Computed values

Calculations on monoclinic In2GeHfO7 (space group Cm) with DFT (PBEsol) yield a volume per atom of 14.0 Å^3/atom.
Calculations on marcasite-type RuP2 (space group Pnnm) with DFT-LDA yield a volume per atom of 14.2 Å^3/atom. In experiments on RuP2 (Pnnm), the volume is 14.42 Å³/atom (diffraction).
With PET-OMat-S (machine-learned potential), we obtain for cubic SnSe2 (space group Fd-3m) a volume per atom of 27.8 Å^3/atom. In experiments on SnSe2 (P-3m1), the volume is 25.73 Å³/atom (diffraction).
Calculations on HfTiVN3 (space group P3m1) (-1.6% biaxial strain in the (10-10) plane) with DFT (PBEsol) yield a volume per atom of 9.5 Å^3/atom.
With MACE-MPA-0 (machine-learned potential), we obtain for CoFe (space group P3m1) a volume per atom of 11.6 Å^3/atom. Experiment gives CoFe (Pm-3m) a volume of 11.66 Å³/atom (diffraction).
With DFT (r2SCAN), we obtain for orthorhombic BaPbHf2O6 (space group Pmm2) a volume per atom of 14.3 Å^3/atom.
With rev-vdW-DF2, we obtain for orthorhombic ordered Ge0.25Si0.75C (space group Pmm2) a volume per atom of 11.4 Å^3/atom.
With PBE+U, we obtain for EuHgO2 (space group P6322) a volume per atom of 19.1 Å^3/atom.
Calculations on ZnB4Ge (space group Pmmm) with DFT (r2SCAN) yield a volume per atom of 9.7 Å^3/atom.
Calculations on monoclinic Si5Ge7 (space group Cm) with DFT (PBEsol) yield a volume per atom of 21.7 Å^3/atom.
Calculations on rhombohedral K2CaC2O6 (space group R-3m) (ε_biax = -1.5% in the (0001) plane) with DFT-LDA yield a volume per atom of 12.6 Å^3/atom. Measurements on unstrained K2CaC2O6 (R-3m) find a volume of 13.83 Å³/atom (diffraction).
Calculations on Y2TaNbO8 (space group C2) with DFT (PBE) yield a volume per atom of 12.5 Å^3/atom.
Calculations on TaNbC2 (space group P-6m2) with DFT (r2SCAN) yield a volume per atom of 13.0 Å^3/atom.
Calculations on double perovskite Ba2LuNbO6 with BLYP yield a volume per atom of 15.6 Å^3/atom.
With DFT (PBEsol), we obtain for rhombohedral InGaNAs (space group R3m) (ε_biax = +2% in the (11-20) plane) a volume per atom of 18.9 Å^3/atom.
Calculations on monoclinic Cs2Cu2Cl3Br3 (space group Cm) (uniaxial [010] strain of +1.6%) with SevenNet-0+D3(BJ) (machine-learned potential) yield a volume per atom of 27.9 Å^3/atom.
Calculations on PtPdFe2 (space group C2/m) with DFT (PBE) yield a volume per atom of 14.2 Å^3/atom.
Calculations on hexagonal NbMoS4 (space group P-6m2) (uniaxial [11-20] strain of +0.5%) with PBE+D3(BJ) yield a volume per atom of 18.0 Å^3/atom.
With DFT (PBEsol), we obtain for cubic SrTiO3 (space group Pm-3m) a volume per atom of 11.9 Å^3/atom. When it is measured, the volume is 11.91 Å³/atom (diffraction).
With PET-OMAD-S (machine-learned potential), we obtain for orthorhombic Li8SiGeO8 (space group Amm2) (uniaxial [010] strain of -0.8%) a volume per atom of 9.2 Å^3/atom.
With EAM (force field), we obtain for tetragonal TiTaCo6 (space group P4/mmm) (ε_biax = +1.5% in the (100) plane) a volume per atom of 12.6 Å^3/atom.
Calculations on trigonal Ga2AlN3 (space group P3m1) with PBE+D4 yield a volume per atom of 11.1 Å^3/atom.
With DFT (PBEsol), we obtain for cubic Mn2O3 (space group Ia-3) a volume per atom of 10.3 Å^3/atom. In the lab, Mn2O3 (Ia-3) shows a volume of 10.44 Å³/atom (diffraction).
Calculations on trigonal SnMoS3Se (space group P3m1) (pressurized to 3 GPa) with optB88-vdW yield a volume per atom of 20.2 Å^3/atom.